{"formula": "BiCuOTe", "sg": "P4/nmm", "xc": "r2SCAN meta-GGA", "remark": "without LO-TO splitting", "highest-frequency Γ mode without LO–TO splitting [1/cm]": 374}
{"formula": "NH4LiBeF4", "sg": "Pna21", "xc": "r2SCAN meta-GGA", "remark": "without LO-TO splitting", "highest-frequency Γ mode without LO–TO splitting [1/cm]": 3444}
{"formula": "Na4P2Se6", "sg": "Cmce", "xc": "r2SCAN+rVV10", "remark": "has imaginary modes; without LO-TO splitting", "highest-frequency Γ mode without LO–TO splitting [1/cm]": 484}
{"formula": "K2MnF5·H2O", "sg": "P21/m", "xc": "r2SCAN+U", "remark": "without LO-TO splitting", "highest-frequency Γ mode without LO–TO splitting [1/cm]": 3598}
{"formula": "BaPb3-type yttrium trialuminide", "xc": "r2SCAN meta-GGA", "remark": "without LO-TO splitting", "highest-frequency Γ mode without LO–TO splitting [1/cm]": 317}
{"formula": "La2NiGa12", "sg": "P4/nbm", "xc": "r2SCAN meta-GGA", "remark": "has imaginary modes; without LO-TO splitting", "highest-frequency Γ mode without LO–TO splitting [1/cm]": 253}
{"formula": "ZnAs2", "sg": "I4122", "xc": "r2SCAN meta-GGA", "remark": "without LO-TO splitting", "highest-frequency Γ mode without LO–TO splitting [1/cm]": 267}
{"formula": "zinc-blende Ge0.5Si0.5", "xc": "r2SCAN meta-GGA", "remark": "without LO-TO splitting", "highest-frequency Γ mode without LO–TO splitting [1/cm]": 415, "experimental value": "Ge0.5Si0.5 (diamond-type random alloy, Fd-3m): highest zone-centre phonon 490 cm⁻¹ (film, 300 K, Raman scattering)"}
{"formula": "ZnGeF6 (zinc fluorogermanate)", "sg": "R-3", "xc": "r2SCAN meta-GGA", "remark": "without LO-TO splitting", "highest-frequency Γ mode without LO–TO splitting [1/cm]": 662}
{"formula": "Tutton's salt Cs2Ni(SO4)2·6H2O", "xc": "r2SCAN+U", "remark": "without LO-TO splitting", "highest-frequency Γ mode without LO–TO splitting [1/cm]": 3487}
{"formula": "low-cristobalite AlPO4", "sg": "C2221", "xc": "r2SCAN meta-GGA", "remark": "without LO-TO splitting", "highest-frequency Γ mode without LO–TO splitting [1/cm]": 1227}
{"formula": "InAl2P3", "sg": "Cc", "xc": "r2SCAN meta-GGA", "remark": "without LO-TO splitting", "highest-frequency Γ mode without LO–TO splitting [1/cm]": 443}